First-principles data

LuIr4Au (space group F-43m)
functional: mBEEF
energy of formation: -0.22 eV/atom

Co3PtN (space group Pm-3m, #221), -2% biaxial strain in the (001) plane
functional: DFT (PBEsol)
volume: 10.3 Å³/atom

ordered Mg0.5Zn0.5O (space group P-3m1, #164), at 5 GPa
functional: vdW-DF-cx
calculated smallest direct gap: 2.163 eV
experimental value: Mg0.5Zn0.5O (alloy, P63mc): band gap = 4.5 eV (film)

TiNb2WP4 (space group Pmm2, #25)
functional: optB86b-vdW
calculated band gap: 0.00 eV

BaSnF6 (barium hexafluorostannate) (space group R-3m, #166)
functional: r2SCAN meta-GGA
lattice constant a: 7.518 Å
lattice constant c: 7.418 Å
density: 5.077 g/cm³
mean distance to the nearest neighbour: 2.074 Å
shortest distance from Sn to its first shell of neighbours: 1.972 Å
longest distance from Sn to its first shell of neighbours: 1.972 Å

Zr2WIn (space group P4/mmm, #123)
functional: DFT-LDA
density of states within about 0.2 eV of the Fermi level: 0.589 states/eV per atom
mean Fermi velocity: 4.136 10⁵ m/s

ordered Mg0.8Zn0.2Se (space group I4/m, #87)
functional: SevenNet-l3i5 (machine-learned potential)
lowest optical phonon at the zone centre (negative if imaginary): -54.30 cm⁻¹

Ga6ScAlO12 (space group R-3, #148)
functional: GFN1-xTB (tight binding)
elastic Debye temperature: 353.9 K